| formula | space group | case | theory | remark | result | measured |
|---|---|---|---|---|---|---|
| Sn3Si2 | Cm | -3% biaxial strain in the (001) plane | DFT-PBEsol | - | computed energy band gap 0.00 eV | - |
| Ge2NiPd | P21/m | - | DFT-PBEsol | - | ρ 8.881 g/cm^3; mean NN distance 2.387 Å; a 5.522 Å; lattice parameter b 3.507 Å; c 5.993 Å; angle between the a and c axes of the conventional cell 90.27 degrees | - |
| GeSi2O6 | C2 | +3% biaxial strain in the (001) plane, other dimensions held | rigid-ion Morse (force field) | - | elastic strain energy 5.467 meV atom⁻¹; average in-plane stress (tensile positive) 1.997 GPa | - |
| GaO4P | I-4 | - | DFT (LDA) | - | electron effective mass 0.55 m0 | - |
| pyrite-type Bi2Pt | Pa-3 | - | DFT (r2SCAN) | - | volume 25.8 Å3/atom | volume 25.09 Å³/atom (diffraction) |
| Al3SbAs2 | P3m1 | on the lattice of Ga3SbAs2 | PW91 | - | computed energy band gap 0.80 eV | - |
| ordered MnSe0.5Te0.5 | P-6m2 | on the lattice of Mn2STe | DFT-PBE | doubtful | mean density of states in a window of roughly ±0.2 eV centred on EF 0.172 states/eV per atom | - |
| AlIn2P3 | P3m1 | - | PET-MAD-S 1.6+D3(BJ) (machine-learned potential) | - | volume 23.6 Å3/atom | - |
| Hf3TiO8 | I-42m | - | DFT-PBEsol | - | electron effective mass 2.86 m0 | - |
| Nb2O6PbSn | P4/mmm | +2.4% biaxial strain in the (100) plane | DFT-PBEsol | doubtful | elastic strain energy 16.48 meV atom⁻¹ | - |
| Sn2GeSi7 | R3m | +3% biaxial strain in the (0001) plane | DFT (r2SCAN) | - | a 4.141 Å; c 48.83 Å; ρ 3.481 g/cm^3; mean NN distance 2.422 Å; shortest Ge–X distance (X in the first shell) 2.500 Å; longest Ge–X distance (X = first-shell neighbor) 2.654 Å | - |
| fcc Cu | - | - | optB88-vdW | - | mean density of states in a window of roughly ±0.2 eV centred on EF 0.288 states/eV per atom; mean Fermi velocity ⟨vF⟩ 11.46 10⁵ m/s; G_VRH 54.43 GPa; Hill Young's modulus EH 146.1 GPa; C11 190.5 GPa; C12 136.0 GPa | shear modulus 48 GPa (bulk), Young's modulus 130 GPa (fcc), C11 168 GPa (fcc, single crystal, 298 K), C12 122.5 GPa (fcc, single crystal, 298 K) |
| CuLiO | Cmme | - | MACE-MPA-0 (machine-learned potential) | - | G_VRH 14.56 GPa; Hill Young's modulus EH 40.90 GPa; highest zone-center phonon frequency of the computed cell 710.1 cm^-1 | - |
| Co8SiGe3 | P-6m2 | at 7.5 GPa | DFT (r2SCAN) | - | mean density of states in a window of roughly ±0.4 eV centred on EF 0.943 states/eV per atom | - |
| β-Sn | I41/amd | - | revTPSS | - | mean density of states in a window of roughly ±0.2 eV centred on EF 0.457 states/eV per atom; mean Fermi velocity ⟨vF⟩ 13.20 10⁵ m/s | - |
| PtPdS4 | - | sheet | PBE0@PBE | - | ionization potential 7.16 eV | - |
| SnO2 | C2221 | - | PBE0@PBE | - | computed smallest valence-to-conduction band gap at the same k-point 4.668 eV | SnO2 (P42/mnm): band gap 3.6 eV (0 K) |
| cubic CdTe | - | +2.4% uniaxial strain along [110], other dimensions held | revPBE | - | directionally averaged hole effective mass (harmonic mean) 0.220 m0 | unstrained CdTe (F-43m): hole mass 0.72 m_e |
| BiInLi2S4 | C2/m | - | PET-MAD-S 1.6+D3(BJ) (machine-learned potential) | - | volume 19.6 Å3/atom | - |
| AlP2Sb | P-4m2 | on the lattice of GaAlP2 | DFT-PBEsol | - | mean NN distance 2.305 Å; avg. NN distance at the Sb site (4 neighbors) 2.498 Å | - |
| Fe2PtPd | I4/mmm | - | EAM (force field) | - | bulk modulus 195 GPa | - |
| CsCu3S2 | C2/m | - | DFT (r2SCAN) | - | E_f -0.59 eV atom⁻¹ | - |
| HgZnS2 | P3m1 | - | GW (G0W0@PBE) | - | computed energy band gap 0.90 eV | - |
| BiCd2O6Ta | R-3 | -3% biaxial strain in the (0001) plane | HSE06@PBE | - | computed smallest valence-to-conduction band gap at the same k-point 3.262 eV | - |
| orthorhombic Cl2Pb | - | - | DFT-PBEsol | - | volume 25.5 Å3/atom | volume 25.91 Å³/atom (diffraction) |
| Co3O4 | Fd-3m | - | DFT-PBE | not the ground state | volume 9.5 Å3/atom | volume 9.37 Å³/atom (diffraction) |
| AsB2Sb | P-4m2 | - | PW91 | - | computed energy band gap 0.83 eV | - |
| AuInMnNi | F-43m | - | DFT-PBE | - | magnetic moment 1.00 μB/atom | - |
| fcc Ca | Fm-3m | - | SevenNet-l3i5 (machine-learned potential) | - | volume 42.3 Å3/atom | volume 43.63 Å³/atom (299 K, diffraction) |
| C7Si6Sn | R3m | +2% biaxial strain in the (11-20) plane | MACE-MPA-0 (machine-learned potential) | - | volume 11.7 Å3/atom | - |
| SiTi | F-43m | at 12 GPa | DFT-PBEsol | without LO-TO splitting | top zone-centre optical mode 390 cm^-1 | - |
| Ga2InN4Y | I-4m2 | - | r2SCAN+SOC | - | computed smallest valence-to-conduction band gap at the same k-point 0.745 eV | - |